Relaxed structures from a DFT study of SiGe (F-43m) with Mn on 1.56% of the Ge sites (3.7×10²⁰ cm⁻³); ordered alloy, periodic array of neutral dopants, at the undoped r2SCAN lattice

They can include metastable forms, forms that only their symmetry keeps from distorting, and reference structures, such as a clean host or a free molecule. Many lattices were held, and may come from another functional.

A doped cell (63 Ge, 1 Mn and 64 Si atoms, net moment 3 μB), relaxed in r2SCAN on the undoped crystal's lattice:
128
Lattice="0 11.0936 11.0936 11.0936 0 11.0936 11.0936 11.0936 0" pbc="T T T"
Mn 0 0 0
Ge 2.775 2.775 0.004
Ge 8.319 8.319 0.004
Si 1.392 1.392 1.392
Si 4.165 4.165 1.387
Si 6.928 6.928 1.387
Si 9.701 9.701 1.392
Ge 2.775 0.004 2.775
Ge 0.004 2.775 2.775
Ge 11.09 8.319 2.775
Ge 8.319 11.09 2.775
Si 4.165 1.387 4.165
Si 1.387 4.165 4.165
Si 6.934 4.16 4.16
Si 4.16 6.934 4.16
Si 9.707 6.928 4.165
Si 6.928 9.707 4.165
Si 12.48 9.707 4.157
Si 9.707 12.48 4.157
Ge 5.547 5.547 5.547
Ge 8.322 8.322 5.546
Ge 13.867 8.32 5.546
Ge 11.094 11.094 5.543
Ge 8.32 13.867 5.546
Ge 13.865 13.865 5.546
Si 6.928 1.387 6.928
Si 4.16 4.16 6.934
Si 9.707 4.165 6.928
Si 1.387 6.928 6.928
Si 6.934 6.934 6.934
Si 12.482 6.934 6.934
Si 4.165 9.707 6.928
Si 9.709 9.709 6.934
Si 15.253 9.705 6.934
Si 6.934 12.482 6.934
Si 12.479 12.479 6.934
Si 9.705 15.253 6.934
Ge 8.319 0.004 8.319
Ge 11.09 2.775 8.319
Ge 8.322 5.546 8.322
Ge 13.867 5.546 8.32
Ge 0.004 8.319 8.319
Ge 5.546 8.322 8.322
Ge 11.094 8.32 8.32
Ge 16.642 8.32 8.32
Ge 2.775 11.09 8.319
Ge 8.32 11.094 8.32
Ge 13.867 11.093 8.32
Ge 5.546 13.867 8.32
Ge 11.093 13.867 8.32
Ge 16.641 13.865 8.322
Ge 8.32 16.642 8.32
Ge 13.865 16.641 8.322
Si 9.701 1.392 9.701
Si 6.928 4.165 9.707
Si 12.48 4.157 9.707
Si 4.165 6.928 9.707
Si 9.709 6.934 9.709
Si 15.253 6.934 9.705
Si 1.392 9.701 9.701
Si 6.934 9.709 9.709
Si 12.48 9.707 9.707
Si 18.03 9.707 9.707
Si 4.157 12.48 9.707
Si 9.707 12.48 9.707
Si 15.253 12.479 9.709
Si 6.934 15.253 9.705
Si 12.479 15.253 9.709
Si 9.707 18.03 9.707
Ge 8.319 2.775 11.09
Ge 11.094 5.543 11.094
Ge 2.775 8.319 11.09
Ge 8.32 8.32 11.094
Ge 13.867 8.32 11.093
Ge 5.543 11.094 11.094
Ge 11.094 11.094 11.094
Ge 16.644 11.094 11.094
Ge 8.32 13.867 11.093
Ge 13.867 13.867 11.094
Ge 11.094 16.644 11.094
Ge 16.64 16.64 11.1
Si 9.707 4.157 12.48
Si 6.934 6.934 12.482
Si 12.479 6.934 12.479
Si 4.157 9.707 12.48
Si 9.707 9.707 12.48
Si 15.253 9.709 12.479
Si 6.934 12.479 12.479
Si 12.48 12.48 12.48
Si 18.03 12.48 12.48
Si 9.709 15.253 12.479
Si 15.253 15.253 12.482
Si 12.48 18.03 12.48
Ge 8.32 5.546 13.867
Ge 13.865 5.546 13.865
Ge 5.546 8.32 13.867
Ge 11.093 8.32 13.867
Ge 16.641 8.322 13.865
Ge 8.32 11.093 13.867
Ge 13.867 11.094 13.867
Ge 5.546 13.865 13.865
Ge 11.094 13.867 13.867
Ge 16.642 13.867 13.867
Ge 8.322 16.641 13.865
Ge 13.867 16.642 13.867
Si 9.705 6.934 15.253
Si 6.934 9.705 15.253
Si 12.479 9.709 15.253
Si 9.709 12.479 15.253
Si 15.253 12.482 15.253
Si 12.482 15.253 15.253
Si 18.027 15.253 15.253
Si 15.253 18.027 15.253
Ge 8.32 8.32 16.642
Ge 13.865 8.322 16.641
Ge 11.094 11.094 16.644
Ge 16.64 11.1 16.64
Ge 8.322 13.865 16.641
Ge 13.867 13.867 16.642
Ge 11.1 16.64 16.64
Ge 16.64 16.64 16.64
Ge 22.181 16.64 16.64
Ge 16.64 22.181 16.64
Si 9.707 9.707 18.03
Si 12.48 12.48 18.03
Si 15.253 15.253 18.027
Si 18.027 18.027 18.027
Ge 16.64 16.64 22.181
